DFT results

At the DFT (LDA) level, PbSi3C (space group C2/m) shows a volume of 17 Å³/atom.
According to rSCAN, PbSn₄Te₅ (space group I4/mmm, No. 139) (+1% [100] uniaxial strain) has a volume of 33 Å³/atom.
At the DFT (PBEsol) level, SnWO₅ (space group Cc, No. 9) (-3% [010] uniaxial strain) shows a volume of 12 Å³/atom.
According to DFT (PBEsol), ScSi2NbO8 (space group I-4m2) (-3.6% biaxial strain in the (110) plane) has a volume of 10 Å³/atom.
According to DFT (PBEsol), Fe3Co2Ni (space group Cmmm) has a volume of 11 Å³/atom.
At the DFT (PBE) level, Li8Fe3Pt3Si2 (space group R32) shows a volume of 14 Å³/atom.
Experiment gives PdCu3 (P4mm) a volume of 12.61 Å³/atom (diffraction). At the DFT (PBE) level, one-dimensional long-period superstructure PdCu₃ (space group P4/mmm, No. 123) shows a volume of 13 Å³/atom.
According to MACE-MPA-0 (machine-learned potential), RuRh₂Ni (space group P3m1, No. 156) has a volume of 13 Å³/atom.
According to r²SCAN+rVV10, B₂NSb (space group P-6m2, No. 187) has a volume of 16 Å³/atom.
At the DFT (PBEsol) level, PbSrSn₂O₆ (space group P-6m2, No. 187) (at p = 6 GPa) shows a volume of 14 Å³/atom.
According to GFN1-xTB (tight binding), SnSi5C4Ge2 (space group P3m1) (+1.5% biaxial strain in the (10-10) plane) has a volume of 15 Å³/atom.
According to PET-OMat-S (machine-learned potential), FePtNi (space group P3m1) (-2% biaxial strain in the (0001) plane) has a volume of 13 Å³/atom.
According to DFT (PBE), Ge₂Sn (space group P3m1, No. 156) (ε_biax = -2.25% in the (0001) plane) has a volume of 27 Å³/atom.
At the DFT (PBE) level, Ba₂TiSnO₆ (space group Pmm2, No. 25) (ε_biax = -1.2% in the (100) plane) shows a volume of 14 Å³/atom.
At the DFT (r2SCAN) level, Al₃Ge (space group P6₃/mmc, No. 194) shows a volume of 17 Å³/atom.
At the LAK level, Ca₄PdO₆ (space group R-3c, No. 167) shows a volume of 13 Å³/atom.
In experiments on Ag2PbO2 (C2/c), the volume is 17.30 Å³/atom (diffraction). At the MACE-MPA-0 (machine-learned potential) level, Ag2PbO2 (space group C2/c) shows a volume of 19 Å³/atom.
At the DFT (PBE) level, Fe₃Ni₃Si₂ (space group Pmmm, No. 47) (ε_biax = -2% in the (100) plane) shows a volume of 11 Å³/atom.
At the PET-OMAD-S (machine-learned potential) level, ZrNbCSi (space group R3m) shows a volume of 15 Å³/atom.
According to DFT (PBEsol), ScLaBiFeO₆ (space group R3, No. 146) (+0.75% [0001] uniaxial strain) (remark: not the ground state) has a volume of 13 Å³/atom.
According to PET-OMAD-S (machine-learned potential), AlB3As4 (space group P-43m) has a volume of 16 Å³/atom.
Experimentally, Al2O3 (R-3c) has a volume of 8.47 Å³/atom (diffraction). At the DFT (PBE) level, Al₂O₃ (space group R-3, No. 148) shows a volume of 9 Å³/atom.
According to PET-OMat-S (machine-learned potential), CuGaSTe (space group Pm) has a volume of 27 Å³/atom.
According to DFT (PBE), Cd₄HfSnO₈ (space group P2/m, No. 10) (ε_biax = +0.5% in the (010) plane) has a volume of 13 Å³/atom.